Task: estimate the PET-OMAD-S (machine-learned potential) result for ScNaTe₂ in P4̄2₁m, No. 113 (in the ScAgTe₂ lattice) (remark: without LO-TO splitting).
Answer: highest-frequency Γ mode without LO–TO splitting 285 1/cm

Task: estimate the SG4 result for Ti₄TaCu₃ in P4/mmm, No. 123.
Answer: volume per atom 14.8 A^3/atom

Q: What does HSE06 give for SrHg₂Ga₂ in I4/mmm, No. 139?
A: The volume per atom is 24.4 A^3/atom.

Task: estimate the LDA result for RbAg₂H₂F in I4/mmm, No. 139.
Answer: hole eff. mass (directional harmonic avg.) 0.170 m_e

Q: What does r2SCAN give for RhPdO₂ in R3̄m, No. 166?
A: The a-axis length is 3.035 Å, the c-axis length is 18.10 Å, the crystallographic density Dx is 8.329 g/cm3, the mean nearest-neighbor separation is 2.005 Å and the mean Pd–neighbor distance (2 nearest neighbors) is 1.997 Å.
Measurements on it find a = 3.024, c = 18.096 Å (295 K, powder X-ray diffraction).

Task: estimate the r2SCAN result for SnSi₄C in Imm2, No. 44 (under an applied pressure of 4 GPa) (remark: without LO-TO splitting).
Answer: highest-frequency Γ mode without LO–TO splitting 576 1/cm

Q: What does HSE06 give for Cu3Au-type Pt₃Ni (shear strain of +6.75% between the [110] and [001] directions)?
A: The lowest zone-center optical phonon frequency (negative if imaginary) is 105.8 1/cm.

Q: What does SevenNet-0 (machine-learned potential) give for W3Ir in Pm-3n?
A: The ΔHf is -0.21 eV atom⁻¹.